DFT results

InMnGaF6 (P312), +3% biaxial strain in the (0001) plane, other dimensions held
functional: PBEsol+DMFT
max. long-lived d moment (PM state): 4.928 μB
largest unscreened (instantaneous) d-shell local moment: 4.935 μB

Ba1 Na1 P1 (P6̄2m)
functional: PBEsol
c13: 22.50 GPa
c33: 75.44 GPa
c44: 28.13 GPa
Voigt-Reuss-Hill Poisson ratio ν_VRH: 0.230
polycrystalline longitudinal elastic wave velocity v_l: 4.216 km/s
transverse acoustic velocity v_T in polycrystalline form: 2.496 km/s

Ag1 Bi1 Br6 Li2 (R3), on the lattice of Li2AgBiCl6
functional: HSE06
theoretical electronic band gap: 3.6 eV

Ba3 Lu4 O9 (R3̄)
functional: DD-r²SCANH
theoretical lowest direct band-gap energy E_dir: 6.020 eV
measured: Ba3 Lu4 O9 (R3): band gap 5.64 eV (powder, diffuse reflectance)

Mg1 O3 Zn2 (P3m1), +3% biaxial strain in the (0001) plane
functional: PBEsol on HSE06 bands + spin-orbit coupling
isotropic average of the electron mobility at T = 300 K: 277.5 cm2/V·s
electron mobility at 300 K averaged over directions in the strained plane: 286.8 cm2/V·s
μ_e,⊥(300 K) along the strain-plane normal: 258.9 cm2/V·s

Pt1 Ru1 (P4/mmm), on the lattice of CoPt
functional: PBEsol
DOS within ~0.2 eV of E_F: 1.158 states/eV per atom
average Fermi velocity: 5.706 10⁵ m/s

S2 Te4 Ti3 (P1)
functional: rVV10
average distance from S to its 3 nearest neighbors: 2.439 Å

ZnTiO₃ (zinc metatitanate) (Cmc2₁)
functional: OFR2
reciprocal of the direction-averaged inverse hole effective mass: 1.946 m_e

Mg2 S1 Se4 Te1 Zn4 (Cm)
functional: r2SCAN
E_form: -1.0 eV atom⁻¹

P1 Zr2 (P4/nmm)
functional: HSE06
atomic volume: 18 A^3/atom

Na1 Pt2 Se3 (R3̄m)
functional: r2SCAN
remark: without LO-TO splitting
highest Γ-point phonon frequency: 225 cm-1

Ba2 Ge2 Rh1 Ru1 (P4̄m2), +0.5% uniaxial strain along [100]
functional: PBEsol
remark: without LO-TO splitting
highest Γ-point phonon frequency: 256 cm-1